Calculated properties

compound, symmetry, system, method, result, experiment
scheelite-type zirconium orthogermanate, -, -, PET-OMat-S+D3(BJ) (machine-learned potential), mean atomic volume 11 A^3/atom, volume 10.41 Å³/atom (diffraction)
AlIn2Sb3(11-20), P3m1, 6.8-Å-thick slab, DFT-PBE, valence band maximum below the vacuum level 4.6 eV, -
gamma-GaSe, R3m, "sheet, 2 layers", vdW-DF-cx, calculated bandgap 1.7 eV, "GaSe (R3m): band gap 2.3 eV (film, doped, 3 layers, 77 K, Scanning tunnelling spectroscopy)"
antimony orthophosphate, P2_1/m, "nanosheet, 2 layers thick", PBE+D3(BJ), energy of cleavage 0.6 J/m², -